Computed values

Ba2Pd2SeS3 (Pm) was studied in r2SCAN meta-GGA, where its calculated band gap equals 0.4 eV.

AgLaSe2 (R-3m) was studied in SCAN, where its calculated band gap equals 2.2 eV.

Within HISS, Pb3O4 (Pbam) is found to have a calculated band gap of 2.4 eV. Measurements on Pb3O4 (red lead, P42/mbc) find a band gap of 2.25 eV.

Cu2InGaO4 (P-6m2) was studied in DD-r2SCANH, where its calculated band gap equals 2.3 eV.

In3B2As4Sb (Cm) was studied in HSE06 hybrid DFT, where its calculated band gap equals 0.6 eV.

C6H14N2Te10 (P-1) was studied in HISS+SOC, where its calculated band gap equals 1.4 eV.

HfVO4 (C2/m) (ε_biax = +1.6% in the (001) plane) was studied in HSE06 hybrid DFT, where its calculated band gap equals 3.1 eV.

Within HSE06 hybrid DFT, beta-magnesium molybdate (C2/m) (ε_biax = -0.75% in the (001) plane) is found to have a calculated band gap of 5.3 eV. Measurements on unstrained MgMoO4 (C2/m) find a band gap of 4.97 eV (single crystal, optical absorption edge).

AgCuHgSnSe4 (Ama2) was studied in HSE06 hybrid DFT, where its calculated band gap equals 0.0 eV.

RbTaP2O8 (C2/m) (uniaxial ε_[001] = +1.5%, ε_⊥ = 0) was studied in HSE06 hybrid DFT, where its calculated band gap equals 5.0 eV.

Within DFT (PBEsol), BaScO6I (P312) is found to have a calculated band gap of 2.4 eV.

Within optB86b-vdW, La3Ni2S6 (I4/mmm) (ε_biax = +2.4% in the (001) plane) is found to have a calculated band gap of 0.0 eV.

La2Pt3In3 (Amm2) was studied in optB88-vdW, where its calculated band gap equals 0.0 eV.

LuBiO3 (R3c) was studied in M06-SX, where its calculated band gap equals 4.8 eV.

Na2CdGeS4 (Pmn2_1) was studied in DFT (PBEsol), where its calculated band gap equals 1.7 eV.

Cs2NiTeO6 (P-3m1) was studied in evGW@r2SCAN, where its calculated band gap equals 5.0 eV.